In experiments on RbScO2 (β, P63/mmc) at ambient pressure, a = 3.25, c = 12.79 Å (X-ray diffraction). According to hybrid DFT (HSE06), RbScO2 (space group P63/mmc) (at 6 GPa) has a lattice parameter along the a axis of 3.199 Å, a c of 12.53 Å, a density of 4.858 g/cm3, a mean distance to the closest neighbouring atom of 2.292 Å, a shortest Sc–neighbor distance in the first coordination shell of 2.133 Å and a maximum first-shell Sc–neighbour separation r_max of 2.133 Å. According to r²SCAN+rVV10, SnBi4S7 (space group P-3m1, trigonal) (+2.4% strain applied along the [11-20] axis) has a lattice parameter along the a axis of 4.031 Å, a c of 21.86 Å, a density of 6.271 g/cm3, a mean distance to the closest neighbouring atom of 2.778 Å, a shortest S–neighbor distance in the first coordination shell of 2.714 Å and a maximum first-shell S–neighbour separation r_max of 3.000 Å. According to DFT (r2SCAN), La3Y3InGa2Ge3 (space group C2) has a lattice parameter along the a axis of 9.415 Å, a unit-cell edge length b of 11.29 Å, a c of 6.115 Å, a density of 6.089 g/cm3, a mean distance to the closest neighbouring atom of 2.882 Å and an interaxial angle β in the conventional cell of 104.2 degrees. At the DFT (r2SCAN) level, CaAgSb (space group P63mc, hexagonal) shows a lattice parameter along the a axis of 4.737 Å, a c of 7.739 Å, a density of 5.956 g/cm3 and a mean distance to the closest neighbouring atom of 2.921 Å. According to hybrid DFT (HSE06), Cd2ZnS2Te (space group Imm2, orthorhombic) has a lattice parameter along the a axis of 4.185 Å, a unit-cell edge length b of 4.249 Å, a c of 17.91 Å, a density of 5.027 g/cm3, a mean distance to the closest neighbouring atom of 2.526 Å and an average nearest-neighbor distance around S (CN = 4) of 2.527 Å. At the DFT (r2SCAN) level, Mg2CdZn3Te6 (space group P3m1) (+2.4% biaxial strain in the (0001) plane) shows a lattice parameter along the a axis of 4.552 Å, a c of 21.63 Å, a density of 4.804 g/cm3, a mean distance to the closest neighbouring atom of 2.721 Å, a shortest Mg–neighbor distance in the first coordination shell of 2.790 Å and a maximum first-shell Mg–neighbour separation r_max of 2.795 Å. At the DFT (r2SCAN) level, Y2CuZnAs2O2 (space group P-4m2, tetragonal) (+2.4% (110) biaxial strain) shows a lattice parameter along the a axis of 3.882 Å, a c of 9.218 Å, a density of 5.846 g/cm3, a mean distance to the closest neighbouring atom of 2.378 Å, a shortest As–neighbor distance in the first coordination shell of 2.517 Å and a maximum first-shell As–neighbour separation r_max of 2.517 Å. At the DFT (r2SCAN) level, Ba2GaSbO6 (space group Fm-3m, cubic) shows a lattice parameter along the a axis of 8.059 Å, a density of 7.132 g/cm3 and a mean distance to the closest neighbouring atom of 2.175 Å. At the hybrid DFT (HSE06) level, CsAgCl2 (space group R-3m, rhombohedral) shows a lattice parameter along the a axis of 5.388 Å, a c of 23.86 Å, a density of 2.588 g/cm3 and a mean distance to the closest neighbouring atom of 2.631 Å. At the hybrid DFT (HSE06) level, ZnSeF (space group C2, monoclinic) (+1.6% (001) biaxial strain) shows a lattice parameter along the a axis of 8.629 Å, a unit-cell edge length b of 6.663 Å, a c of 6.069 Å, a density of 3.861 g/cm3, a mean distance to the closest neighbouring atom of 2.083 Å and a shortest F–neighbor distance in the first coordination shell of 1.928 Å. At the DFT (r2SCAN) level, ZrWCoSi2 (space group I-4m2, tetragonal) (-3% (110) biaxial strain) shows a lattice parameter along the a axis of 3.735 Å, a c of 10.55 Å, a density of 8.821 g/cm3, a mean distance to the closest neighbouring atom of 2.424 Å, a shortest Zr–neighbor distance in the first coordination shell of 2.804 Å and a maximum first-shell Zr–neighbour separation r_max of 2.939 Å. Experimentally, GeTe (Fm-3m) has a = 6.01 Å (rocksalt) and a density of 6.14 g/cm³ (halite). According to DFT (r2SCAN), cubic GeTe (space group Fm-3m) has a lattice parameter along the a axis of 5.974 Å, a density of 6.237 g/cm3 and a mean distance to the closest neighbouring atom of 2.987 Å. At the r²SCAN+D3(BJ) level, Ga3Al3TeSe2S3 (space group P31m, trigonal) (+2% (0001) biaxial strain) shows a lattice parameter along the a axis of 6.578 Å, a c of 7.960 Å, a density of 3.740 g/cm3, a mean distance to the closest neighbouring atom of 2.427 Å, a shortest Al–neighbor distance in the first coordination shell of 2.369 Å and a maximum first-shell Al–neighbour separation r_max of 2.468 Å. At the DFT (r2SCAN) level, GaAl2N3 (space group P3m1) (-2% biaxial strain in the (0001) plane) shows a lattice parameter along the a axis of 3.058 Å, a c of 7.705 Å, a density of 4.409 g/cm3, a mean distance to the closest neighbouring atom of 1.881 Å, a shortest Ga–neighbor distance in the first coordination shell of 1.908 Å and a maximum first-shell Ga–neighbour separation r_max of 1.952 Å. In the lab, SiO2 (C2221) shows a = 5.034, b = 8.755, c = 8.212 Å (diffraction, on the paper's own axes) and a density of 2.26 g/cm³ (α-tridymite, natural mineral). At the DFT (r2SCAN) level, silicon(IV) oxide (space group C2221, orthorhombic) shows a lattice parameter along the a axis of 4.933 Å, a unit-cell edge length b of 8.820 Å, a c of 8.209 Å, a density of 2.235 g/cm3, a mean distance to the closest neighbouring atom of 1.607 Å and a smallest separation between any silicon atom and another atom of 1.602 Å. According to DFT (r2SCAN), YRu (space group Pm-3m, cubic) has a lattice parameter along the a axis of 3.392 Å, a density of 8.080 g/cm3 and a mean distance to the closest neighbouring atom of 2.938 Å.